Computed values

GGA-PBEsol run on Ga7AlP6Sb2 (Pm, no. 6) finished: length of lattice vector a = 9.461 Å, b = 3.952 Å, c-axis length = 9.462 Å, mass density = 4.439 g/cc, ⟨d_NN⟩ = 2.389 Å, cell angle beta (conventional cell) = 92.89 deg
GGA-PBEsol run on InGaN2 (Pmc21) finished: length of lattice vector a = 3.339 Å, b = 5.844 Å, c-axis length = 5.451 Å, mass density = 6.638 g/cc, ⟨d_NN⟩ = 1.998 Å
GGA-PBE run on In2AlPSb2 (Cm, no. 8), -0.8% (001) biaxial strain finished: length of lattice vector a = 14.49 Å, b = 4.369 Å, c-axis length = 12.57 Å, mass density = 4.874 g/cc, ⟨d_NN⟩ = 2.637 Å, shortest P–neighbor distance in the first coordination shell = 2.425 Å
rev-vdW-DF2 run on Cd2Bi2Te5 (P-3m1, no. 164) finished: length of lattice vector a = 4.525 Å, c-axis length = 17.14 Å, mass density = 6.998 g/cc, ⟨d_NN⟩ = 2.984 Å, shortest Cd–neighbor distance in the first coordination shell = 2.773 Å, distance from cadmium to the furthest atom in its first coordination sphere = 2.773 Å
GGA-PBE run on SnSi5C3Ge3 (P3m1, no. 156) finished: length of lattice vector a = 3.584 Å, c-axis length = 18.03 Å, mass density = 4.247 g/cc, ⟨d_NN⟩ = 2.082 Å, shortest C–neighbor distance in the first coordination shell = 1.891 Å, distance from carbon to the furthest atom in its first coordination sphere = 2.139 Å
GGA-PBE run on Ta4NbC5 (I4/mmm, no. 139) finished: length of lattice vector a = 3.166 Å, c-axis length = 22.38 Å, mass density = 12.98 g/cc, ⟨d_NN⟩ = 2.231 Å, shortest Nb–neighbor distance in the first coordination shell = 2.239 Å, distance from niobium to the furthest atom in its first coordination sphere = 2.249 Å
GGA-PBE run on Sc4AlN5 (R-3m) finished: length of lattice vector a = 3.142 Å, c-axis length = 38.32 Å, mass density = 4.209 g/cc, ⟨d_NN⟩ = 2.209 Å
GGA-PBEsol run on Nb3AsP2 (Cm, no. 8), +4.5% (001) biaxial strain finished: length of lattice vector a = 12.40 Å, b = 3.507 Å, c-axis length = 9.773 Å, mass density = 6.792 g/cc, ⟨d_NN⟩ = 2.559 Å, shortest As–neighbor distance in the first coordination shell = 2.613 Å
GGA-PBE run on TiTaSi4 (F222), at 4 GPa finished: length of lattice vector a = 4.776 Å, b = 8.245 Å, c-axis length = 8.583 Å, mass density = 6.705 g/cc, ⟨d_NN⟩ = 2.533 Å, shortest Ti–neighbor distance in the first coordination shell = 2.563 Å
GGA-PBEsol run on tetragonal spinel lithium zinc niobate finished: length of lattice vector a = 6.063 Å, c-axis length = 8.348 Å, mass density = 4.961 g/cc, ⟨d_NN⟩ = 1.930 Å, shortest Nb–neighbor distance in the first coordination shell = 1.871 Å, distance from niobium to the furthest atom in its first coordination sphere = 2.154 Å [experiment: a = 6.082, c = 8.382 Å (293 K, diffraction)]
r²SCAN run on ZrSiC2 (R3m, no. 160) finished: length of lattice vector a = 3.308 Å, c-axis length = 16.90 Å, mass density = 4.457 g/cc, ⟨d_NN⟩ = 1.973 Å, shortest Zr–neighbor distance in the first coordination shell = 2.118 Å, distance from zirconium to the furthest atom in its first coordination sphere = 2.255 Å
GGA-PBE run on Hg3ZnCdSeTe4 (Cm, no. 8), +1.6% (010) biaxial strain finished: length of lattice vector a = 24.13 Å, b = 4.516 Å, c-axis length = 6.583 Å, mass density = 6.585 g/cc, ⟨d_NN⟩ = 2.755 Å, shortest Se–neighbor distance in the first coordination shell = 2.724 Å
rVV10 run on Ge5C7 (P3m1, no. 156), at a pressure of 4 GPa finished: length of lattice vector a = 2.951 Å, c-axis length = 18.33 Å, mass density = 5.373 g/cc, ⟨d_NN⟩ = 1.814 Å, shortest Ge–neighbor distance in the first coordination shell = 1.901 Å, distance from germanium to the furthest atom in its first coordination sphere = 2.551 Å
GGA-PBEsol run on Na2LaNdO4 (I-4m2), +2% uniaxial strain along [110] finished: length of lattice vector a = 4.770 Å, c-axis length = 10.93 Å, mass density = 5.249 g/cc, ⟨d_NN⟩ = 2.384 Å, shortest O–neighbor distance in the first coordination shell = 2.342 Å, distance from oxygen to the furthest atom in its first coordination sphere = 2.423 Å
GGA-PBE run on Fe2Co2PdPtMnNi (R3m, no. 160), at a pressure of 3 GPa finished: length of lattice vector a = 2.683 Å, c-axis length = 49.18 Å, mass density = 10.47 g/cc, ⟨d_NN⟩ = 2.513 Å, shortest Pd–neighbor distance in the first coordination shell = 2.658 Å, distance from palladium to the furthest atom in its first coordination sphere = 2.700 Å
GGA-PBEsol run on gamma-tungstia, uniaxial strain ε = +1% along [010] finished: length of lattice vector a = 7.528 Å, b = 7.573 Å, c-axis length = 7.690 Å, mass density = 7.025 g/cc, ⟨d_NN⟩ = 1.810 Å, shortest W–neighbor distance in the first coordination shell = 1.798 Å [experiment: WO3 (monoclinic, P21/c): a = 7.297, b = 7.528, c = 7.68 Å (powder, P21/n setting, XRD Rietveld refinement, on the paper's own axes); unstrained WO3 (P21/c): density 7.16 g/cm³]